compound, symmetry, functional, remark, result, experiment
monoclinic Li4Fe6O11, No. 5, HSE, -, max. atomic moment 3.73 μ_B; magnetic polarization J 0.00 T; ferromagnetic stabilization energy relative to the lowest competing magnetic order -295 meV per magnetic atom, -
hexagonal CeAu4Bi, No. 186, r²SCAN, the magnetic order is undecided, max. atomic moment 1.05 μ_B; magnetic polarization J 0.00 T; magnitude of the spin polarization at the Fermi level 0.0 %; ferromagnetic stabilization energy relative to the lowest competing magnetic order 0.0 meV per magnetic atom, -
GaCrWO6, P42nm, r²SCAN+U, -, max. atomic moment 2.41 μ_B; magnetic polarization J 0.00 T; ferromagnetic stabilization energy relative to the lowest competing magnetic order -3 meV per magnetic atom, -
NaCrH4, P21, r²SCAN, -, max. atomic moment 2.09 μ_B; magnetic polarization J 0.00 T; ferromagnetic stabilization energy relative to the lowest competing magnetic order -121.2 meV per magnetic atom, -
K5CoO2S, P4/mmm, r²SCAN+rVV10, -, max. atomic moment 1.68 μ_B; magnetic polarization J 0.00 T; ferromagnetic stabilization energy relative to the lowest competing magnetic order -6 meV per magnetic atom, -
CuFeGe2O6, C2/c, r²SCAN, -, max. atomic moment 3.77 μ_B; magnetic polarization J 0.00 T; ferromagnetic stabilization energy relative to the lowest competing magnetic order -12 meV per magnetic atom, -
orthorhombic BaCrPa2CN4, No. 71, r²SCAN, -, max. atomic moment 1.42 μ_B; magnetic polarization J 0.14 T; magnitude of the spin polarization at the Fermi level 24 %; ferromagnetic stabilization energy relative to the lowest competing magnetic order 7.4 meV per magnetic atom, -
trigonal V7B6S6, No. 162, GGA-PBE, -, max. atomic moment 1.56 μ_B; magnetic polarization J 0.11 T; magnitude of the spin polarization at the Fermi level 33 %; ferromagnetic stabilization energy relative to the lowest competing magnetic order 3 meV per magnetic atom, -
trigonal ReMn5H3, No. 157, GGA-PBE, -, max. atomic moment 0.81 μ_B; magnetic polarization J 0.02 T; magnitude of the spin polarization at the Fermi level 7 %, -
monoclinic YTi2Te4, No. 12, r²SCAN, -, max. atomic moment 1.18 μ_B; magnetic polarization J 0.00 T; magnitude of the spin polarization at the Fermi level 0.0 %; ferromagnetic stabilization energy relative to the lowest competing magnetic order -6 meV per magnetic atom, -
Sr2Co2O5, Pmc21, r²SCAN+U, -, max. atomic moment 2.83 μ_B; magnetic polarization J 0.00 T; ferromagnetic stabilization energy relative to the lowest competing magnetic order -171.1 meV per magnetic atom, "SrCoO2.5 (Ima2): ordered moment = 3.12 μB (for Co, give or take 0.13, the larger of two, on the octahedral site, at 10 K, by neutron diffraction, on a powder)"
cubic Fe11Co3Zn2, No. 221, r²SCAN, -, max. atomic moment 2.90 μ_B; magnetic polarization J 2.17 T; magnitude of the spin polarization at the Fermi level 54 %; ferromagnetic stabilization energy relative to the lowest competing magnetic order 205.1 meV per magnetic atom, -